With DFT (PBE), we obtain for magnesium chromium iridium carbide (Mg2CrIr5C2) [P4/mbm] a net magnetization of 0.00 μB per atom. With PBE+D3(BJ), we obtain for an ultrathin sheet of Sb2SeTe2 (remark: doubtful) an IP of 5.45 eV. Calculations on the Sc-Ni compound ScNi5 [P6/mmm] (-1.2% biaxial strain in the (10-10) plane) with SevenNet-0 (machine-learned potential) yield an energy difference ΔE with respect to the unstrained lattice of 3.485 meV per atom and an average of the two in-plane principal stresses (tension taken as positive) of -3.701 GPa. With DFT (PBEsol), we obtain for rhombohedral BiAlO3 (-2% biaxial strain in the (0001) plane) a calculated E_g^dir of 2.831 eV. Calculations on B2 RuAl [Pm-3m] (+2% biaxial strain in the (001) plane) with DFT (PBEsol) yield an average DOS within approximately ±0.2 eV of the Fermi level of 0.801 states/eV per atom, an avg. Fermi velocity v_F of 5.489 10⁵ m/s, an energy difference ΔE with respect to the unstrained lattice of 10.21 meV per atom and an average of the two in-plane principal stresses (tension taken as positive) of 6.315 GPa. Calculations on wurtzite mercury telluride (+1.5% biaxial strain in the (11-20) plane) with PBE+D3(BJ) yield an energy difference ΔE with respect to the unstrained lattice of 2.489 meV per atom and an average of the two in-plane principal stresses (tension taken as positive) of 0.852 GPa. Calculations on normal spinel magnesium orthotitanate with MACE-MPA-0 (machine-learned potential) yield an atomic volume of 10.9 A^3/atom. With PET-OMAD-S (machine-learned potential), we obtain for gallium aluminum antimonide (GaAlSb2) [P-4m2] an atomic volume of 28.8 A^3/atom. With WC, we obtain for nickel gallium silicide (Ni6GaSi) [P4/mmm] (-1% uniaxial strain along [110]) a calculated band gap of 0.00 eV. With DFT (PBEsol), we obtain for cubic perovskite BaMoO3 a lattice parameter a of 4.011 Å, a ρ of 7.236 g/cc and an average nearest-neighbor distance of 2.172 Å. In the lab, it shows a = 4.04 Å (perovskite type) and a density of 7.08 g/cm³ (cubic perovskite, theoretical density). Calculations on niobium titanium silicide (NbTi3Si4) [Pmmm] with DFT (PBE) yield an E_form of -0.48 eV per atom. Calculations on scandium yttrium aluminum nitride (ScYAl2N4) [P2/m] with PET-MAD-S 1.6 (machine-learned potential) yield a softest optical mode frequency at q = 0 (negative if unstable) of 139.0 cm-1. Calculations on an ultrathin sheet of HfZrS3Se with DFT-LDA yield a calculated E_g^dir of 0.650 eV. With DFT (PBEsol), we obtain for Sb2O3 [Pccn] a lattice parameter a of 4.930 Å, a b of 12.35 Å, a c-axis lattice parameter of 5.408 Å, a ρ of 5.883 g/cc and an average nearest-neighbor distance of 2.021 Å. Measurements on Sb2O3 (Pccn) find a = 4.9, b = 12.449, c = 5.41 Å (diffraction, on the paper's own axes) and a density of 5.67 g/cm³ (valentinite, listed as specific gravity). With PET-OMat-S (machine-learned potential), we obtain for RuNiAl4 [R-3m] (+2% biaxial strain in the (10-10) plane) an energy difference ΔE with respect to the unstrained lattice of 6.246 meV per atom and an average of the two in-plane principal stresses (tension taken as positive) of 3.037 GPa. With AM05, we obtain for Al2NP [P3m1] a softest optical mode frequency at q = 0 (negative if unstable) of 144.2 cm-1. With r2SCAN meta-GGA, we obtain for SiSn [F-43m] a hole effective mass (harmonic mean over directions) of 0.110 m₀. With PBE+D3(BJ), we obtain for TiS2 (titanium disulfide) [P-3m1] an average DOS within approximately ±0.2 eV of the Fermi level of 0.175 states/eV per atom and an avg. Fermi velocity v_F of 3.334 10⁵ m/s. With PET-OMAD-S (machine-learned potential), we obtain for Sc7InN8 [C2/m] an atomic volume of 11.3 A^3/atom. Calculations on barium titanium oxide (Ba3Ti2O7) [Fmm2] with AM05 yield a calculated E_g^dir of 2.438 eV. Calculations on purple plague (Al2Au) [Fm-3m] with EAM (force field) yield an atomic volume of 19.9 A^3/atom. In the lab, it shows a volume of 18.00 Å³/atom (diffraction). With HSE06@PBE, we obtain for Mg2PBr [P3m1] (-1.2% biaxial strain in the (0001) plane) a calculated E_g^dir of 2.544 eV. Calculations on the Mn-Co-Pd-Cu compound MnCoPdCu [Pmm2] with MACE-MPA-0 (machine-learned potential) yield a G_H of 66.16 GPa, a Young's modulus (Voigt–Reuss–Hill average) of 172.4 GPa, a Poisson's ratio from the Hill-averaged bulk and shear moduli of 0.303, a longitudinal sound velocity v_l (polycrystalline) of 5.127 km s⁻¹, a polycrystalline shear wave velocity of 2.727 km s⁻¹ and a Debye temperature derived from elastic moduli of 383.4 K. Calculations on Ge5S4Se [Immm] with DFT (PBE) yield a ρ of 4.598 g/cc, an average nearest-neighbor distance of 2.716 Å, a lattice parameter a of 3.874 Å, a b of 5.487 Å, a c-axis lattice parameter of 19.38 Å and an average Ge-site bond length (6 nearest neighbors) of 2.742 Å.